Calculations on BeHgZn2Se4 (R3m) (+1% uniaxial strain along [0001]) with HSE06 yield a calculated minimum direct energy gap of 1.265 eV.
With HSE06, we obtain for AgCo8NiPt2 (P2/m, monoclinic) (uniaxial [010] strain of +2%) an electronic density of states near the Fermi level (within about 0.4 eV) of 0.248 states/eV per atom, a spin polarization around the Fermi energy of -32.09 % and a largest atomic spin magnetic moment of 2.224 μ_B.
With r2SCAN, we obtain for BeCu4S5 (R3m, rhombohedral) (+1% biaxial strain in (11-20), no Poisson relaxation) a ⟨dNN⟩ of 2.210 Å, a shortest S nearest-neighbour distance of 2.136 Å and a distance from S to its farthest first-shell neighbor of 2.309 Å.
Calculations on Ga4MnRu3 (P4/mmm, tetragonal) with PBEsol yield a heat of formation of -0.3 eV atom⁻¹.
With HSE06, we obtain for A15 IrNb3 (under biaxial strain of -2.4% in the (111) plane) an electronic density of states near the Fermi level (within about 0.2 eV) of 0.310 states/eV per atom.
With r2SCAN, we obtain for Se8TaW3 (P-6m2, hexagonal) (+1.6% biaxial strain in (0001), no Poisson relaxation) a calculated band gap of 0.0 eV.
With HSE06+D3, we obtain for AsITe (Pm, monoclinic) (Pm site ordering, fraction of unlike pairs = 67%) an energy per atom referenced to the P21/m atomic arrangement of 159.1 meV atom⁻¹.
Calculations on C8H8OSe2 (P-1, triclinic) (pressure: 1 GPa) with LDA (remark: doubtful) yield an electron band mass of 3.75 m₀.
With DD-r2SCANH, we obtain for tetragonal strontium titanium oxide (pressure: 3 GPa) a calculated minimum direct energy gap of 3.671 eV. Experiment gives SrTiO3 (perovskite, I4/mcm) at ambient pressure a band gap of 3.26 eV (single crystal, 3 K, optical absorption).
With PBEsol, we obtain for LaAu6Si2 (P4/mmm) (+0.8% biaxial strain in the (001) plane) an electronic density of states near the Fermi level (within about 0.2 eV) of 0.370 states/eV per atom, a strain energy Es of 0.550 meV atom⁻¹ and a mean biaxial stress (tension positive) of 0.349 GPa.
With HSE06, we obtain for AgBiTe2 (silver bismuth telluride) (P4/mmm, tetragonal) an electronic density of states near the Fermi level (within about 0.4 eV) of 0.309 states/eV per atom.
Calculations on Ag2MgO4Si (I-4, tetragonal) with optB88-vdW (remark: doubtful) yield a hole conductivity effective mass (directional harmonic mean) of 2.396 m₀.
Calculations on Ag2Pd3 (P4/mmm, tetragonal) with HSE06 yield a cell volume per atom of 16 Å3/atom.
With r2SCAN-L, we obtain for Pd3SSe4Te (P3m1, trigonal) (under biaxial strain of +1% in the (0001) plane) an electronic density of states near the Fermi level (within about 0.2 eV) of 0.437 states/eV per atom.
Calculations on Pt2Se10SnV2 (Cm, monoclinic) with BEEF-vdW yield a magnetic moment per atom of 0.2 μ_B/atom.
Calculations on AlCaInSe4 (I-4, tetragonal) (under biaxial strain of -1% in the (100) plane) with B3PW91 yield a calculated minimum direct energy gap of 3.730 eV.
With HSEsol, we obtain for L12 FePd3 (Pm-3m) (at 2.5 GPa) an electronic density of states near the Fermi level (within about 0.2 eV) of 0.317 states/eV per atom, a spin polarization around the Fermi energy of -51.87 % and a largest atomic spin magnetic moment of 3.809 μ_B. Measurements on FePd3 (Pm-3m) at ambient pressure find an ordered moment of 3 μB (for Fe, neutron diffraction).
With vdW-DF2, we obtain for Cu2LaNaP2 (P-3m1, trigonal) a cell volume per atom of 21 Å3/atom.
With GLLB-SC, we obtain for Bi3Li4SbSr4 (I4mm, tetragonal) (uniaxial ε_[100] = +1.5%, ε⊥ = 0) (remark: doubtful) an electron band mass of 0.52 m₀.
Calculations on MoNb2TaW4 (R-3m, rhombohedral) with LDA (remark: doubtful: it includes the strain energy of another functional's geometry) yield a heat of formation of -0.1 eV atom⁻¹.
With r2SCAN, we obtain for Co4FeGa2Mn (R-3m, rhombohedral) (R-3m site ordering, fraction of unlike pairs = 100%) a cell volume per atom of 11 Å3/atom.
Calculations on MnNb5 (P4/mmm, tetragonal) (uniaxial [100] strain of +2%) with MS-B86bl yield an electronic density of states near the Fermi level (within about 0.2 eV) of 0.957 states/eV per atom.
Calculations on Al5NiRu4 (C2/m, monoclinic) with r2SCAN yield a cell volume per atom of 13 Å3/atom.
With HSE06, we obtain for Al5FeHf (P4/mmm, tetragonal) (pressure: 10 GPa) an electronic density of states near the Fermi level (within about 0.2 eV) of 0.270 states/eV per atom.